DFT results

| Crystal | Space group | Case | Method | Remark | Result | lab value |
|---|---|---|---|---|---|---|
| ThB2C | R-3m, No. 166 | - | PBEsol | - | volume per atom 12 A^3/atom | - |
| FeCo2B(010) | Pnma, No. 62 | - | r²SCAN | - | surface formation energy 2.8 J/m2 | - |
| RhBe8Sn3Si4As16 | I-4 | - | r²SCAN | - | mass density 4.74 g/cm3; energy relative to competing phases 82 meV per atom; E_coh per atom 3.66 eV per atom; density of states at the Fermi level 0.12 per eV per atom | - |
| TiFe | Pm-3m, No. 221 | Mg at infinite dilution | r²SCAN | - | enthalpy of solution of Mg substituting for Fe 1.47 eV; Fe-site substitutional solution enthalpy of Mg at solute saturation 1.47 eV; volume change per Mg atom substituting for Fe 7.8 Å³; Mg–vacancy binding energy for Mg on the Fe site -0.38 eV | - |
| NaInTe2(102) | I-42d, No. 122 | - | r²SCAN | perhaps lowered by a distortion | surface formation energy 0.3 J/m2 | - |
| Sr3Pd4P4 | Immm, No. 71 | - | r²SCAN | - | heat of formation -1.0 eV per atom | - |
| BiScSe3 | P2_1/m, No. 11 | - | r²SCAN | - | computed band gap Eg 1.4 eV | - |
| Y4In2O9 | P2_1/c, No. 14 | - | HSE06 | - | computed minimum direct band gap 3.75 eV; computed SOC-corrected band gap 3.75 eV | - |
| ordered ZnTe0.5S0.5 | I-42d, No. 122 | - | HSE06 | - | computed band gap Eg 2.6 eV | ZnTe0.5S0.5 (alloy): band gap 2.36 eV |
| NaInSe2 | R-3m, No. 166 | - | r2SCAN+rVV10 | - | volume per atom 24 A^3/atom | volume 23.79 Å³/atom (diffraction) |
| AuPO4 | C2/c | - | HSE06 | - | computed band gap Eg 3.6 eV | - |
| Cu4SiP8 | I41/a | (100) surface | r²SCAN | - | valence band maximum below the vacuum level 4.8 eV | - |
| ordered MgSe0.75S0.25 | Pmm2, No. 25 | - | the study of doping limits (r2SCAN+rVV10, against HSE06's band edges) | - | E_CBM − E_pin for n-type doping -0.69 eV; p-type pinning level E_pin − E_VBM 0.33 eV; min(n-type doping limit below CBM, p-type doping limit above VBM) -0.69 eV | - |
| CaSn2O3 | Pnma | - | r2SCAN+rVV10 | - | mass density 5.02 g/cm3; energy relative to competing phases 110 meV per atom; E_coh per atom 4.96 eV per atom | - |
| CaAl2Si2-type BaCd2As2 | P-3m1, No. 164 | - | derived from HSE06, and from the study of doping limits (r2SCAN, against HSE06's band edges) | - | width of the Fermi-level window between the doping limits 1.89 eV | - |
| CsGaO2 | Fd-3m, No. 227 | - | HSE06 | - | computed minimum direct band gap 4.83 eV | - |
| AgCdAlTe3(010) | Cm, No. 8 | - | r2SCAN+rVV10 | - | valence band maximum below the vacuum level 5.4 eV | - |
| Pd2PtP(011) | Pnma, No. 62 | - | r²SCAN | - | r2SCAN molecular adsorption energy of H2S -0.56 eV | - |
| Sc4As3S | Cmmm | - | r²SCAN | - | γ (most stable face and termination) 0.70 J/m2; work function Φ for the most stable facet and termination 3.25 eV | - |
| 1T-HfTe2 | P-3m1, No. 164 | - | rev-vdW-DF2 | - | mass density 8.03 g/cm3; energy relative to competing phases -92 meV per atom; density of states at the Fermi level 0.29 per eV per atom | - |
| AgAu | R-3m, No. 166 | - | r²SCAN | - | net magnetization 0.0 Bohr magnetons per atom | - |
| VCoGe | Pnma | (101) surface | r²SCAN | - | surface formation energy 2.0 J/m2 | - |
| Hf2Al(211) | I4/mcm, No. 140 | - | r²SCAN | - | work function φ 4.2 eV | - |
| SrCaGe | Pnma | (001) surface | the study of adsorption in HSE06 (starting from r2SCAN+rVV10's structures) | - | HSE06 ΔE_ads(S) -2.31 eV | - |
| Zr4SiC2 | Cmcm | - | r²SCAN | - | elongation of the crystal's equilibrium form 1.07; ECS flatness 1.03; fraction of the Wulff shape covered by the predominant {hkl} family 49 %; weighted surface energy γ̄ (Wulff shape) 1.92 J/m2; E_form (5 nm NP) -0.631 eV per atom; Wulff crystal sphericity 0.89 | - |
| Mg3CdS4 | P-43m | Ag on Mg's site | the study of a defect (r2SCAN, along one configuration coordinate) | - | defect emission linewidth (FWHM) at T = 300 K 0.34 eV; defect electron-phonon coupling strength (Huang-Rhys S) 10.1 | - |
| Ti3SnO | Cmcm, No. 63 | - | LDA | - | bulk modulus B 158 GPa | - |
| Bi2O2(TeO3) | Aem2, No. 39 | - | the study of doping limits (r2SCAN+rVV10, against HSE06's band edges) | - | E_CBM − E_pin for n-type doping 0.79 eV; p-type pinning level E_pin − E_VBM 1.42 eV | - |
| Zr2CoCuSn2 | I-42d, No. 122 | - | r2SCAN+rVV10 | - | bulk modulus B 129 GPa | - |
| Y3Rh2Cd3 | P-62m | - | r²SCAN | - | heat of formation -0.6 eV per atom | - |
| Ta2GaN | P6_3/mmc, No. 194 | Si at infinite dilution | r²SCAN | - | solution energy of Si 0.30 eV; ΔH_sol(Si) at saturation 1.28 eV; ΔV_rel(Si) -1.9 Å³ | - |
| LaPd2Pt3 | P6/mmm | interstitial B | r²SCAN | - | interstitial boron binding energy -0.83 eV; volume change on inserting one B atom 3.5 Å³; change in the cell's net magnetic moment due to a single boron interstitial 0.00 μ_B | - |